Calculated properties

Crystal; Symmetry; System; Functional; Remark; Result; experimental value
MoCo3; P-6m2; -; DFT-r2SCAN; doubtful; formation energy 0.2 eV/atom; MoCo3 (P63/mmc): formation enthalpy = -21.2 kJ/mol (298 K, solid-electrolyte emf data)
monoclinic CdIn₂SnAs₃P; Cm, #8; Cm-type order, 67% pairs of dissimilar atoms; CAM-B3LYP; -; calculated energy gap 2.8 eV; -
rhombohedral SiCl₃; R3̄, #148; -; HSE12; -; calculated smallest direct gap 6.981 eV; -
Au6Al; R-3; -; DFT-PBEsol; -; formation energy -0.1 eV/atom; -
monoclinic Y₂Zr₂O₇; C2/m, #12; -; DFT-r2SCAN; -; average volume per atom 16 Å³ per atom; -
tetragonal AgIn₈; I4/mmm, #139; at 4 GPa; DFT-r2SCAN; -; electronic density of states near the Fermi level (within about 0.2 eV) 0.386 states/eV per atom; -
cubic Ta₇Co; Pm3̄, #200; +1.5% biaxial strain parallel to (001); EAM (force field); -; "energy difference ΔE with respect to the unstrained lattice 7.388 meV atom⁻¹; ⟨σ_∥⟩ (tension positive) 4.361 GPa"; -
monoclinic Ni₂Cu₃Au₃; P2/m, #10; using the Pt₂Cu₃Au₃ cell parameters; vdW-DF-cx; -; net magnetic moment μ 0.1 μB per atom; -